Within HSE06, AlGa2In5N8 (P3m1) ([1-100], [11-20] shear strain component = +2.25%) is found to have a calculated min. direct gap of 1.228 eV, an energy difference ΔE with respect to the unstrained lattice of 1.586 meV atom⁻¹ and a tangential stress of 1.631 GPa.
Sc5AgS8 (F-43m) (-0.5% biaxial strain in the (111) plane) was studied in HSE06, where its calculated min. direct gap equals 2.426 eV, its energy difference ΔE with respect to the unstrained lattice equals 0.450 meV atom⁻¹ and its average of the two in-plane principal stresses (tension taken as positive) equals -0.601 GPa.
CH8N4O4S (P-1) (under 1 GPa pressure) was studied in optB88-vdW, where its calculated min. direct gap equals 5.315 eV.
Within HSE06, Ge6S3Se2Te (Cm) ((001)-plane biaxial strain: +1.2%) is found to have a calculated min. direct gap of 0.423 eV.
C4H10O (P1) was studied in r²SCAN+D3(BJ), where its calculated min. direct gap equals 6.529 eV.
Within r2SCAN, Yb6O6SeS2 (P-31m) (remark: 4f levels left out) is found to have a calculated min. direct gap of 3.184 eV.
2H-CuScO2 was studied in GLLB-SC, where its calculated min. direct gap equals 4.716 eV. In the lab, CuScO2 (3-layer polytype, R-3m) shows an optical gap of 3.88 eV (powder, UV-vis absorption spectra).
Within HSE06, Al2LaScO6 (P-3m1) is found to have a calculated min. direct gap of 5.456 eV.
Within HSEsol, ceria (CeO2) is found to have a calculated min. direct gap of 3.851 eV. Experimentally, it has a smallest direct gap of 3.27 eV (cubic fluorite, powder, UV-vis absorption).
Within HSE06, Ca2CdAsBi (Cmc21) (with the lattice vectors of Ca2CdSbBi) is found to have a calculated min. direct gap of 0.701 eV.
Zn2HgSe3 (P1) was studied in HSE06, where its calculated min. direct gap equals 1.224 eV and its hole effective mass (harmonic mean over directions) equals 0.456 m₀.
Within GW (G0W0 from HSE06), HgAgKS2 (C2/m) ((010)-plane biaxial strain: +1.5%) is found to have a calculated min. direct gap of 1.501 eV.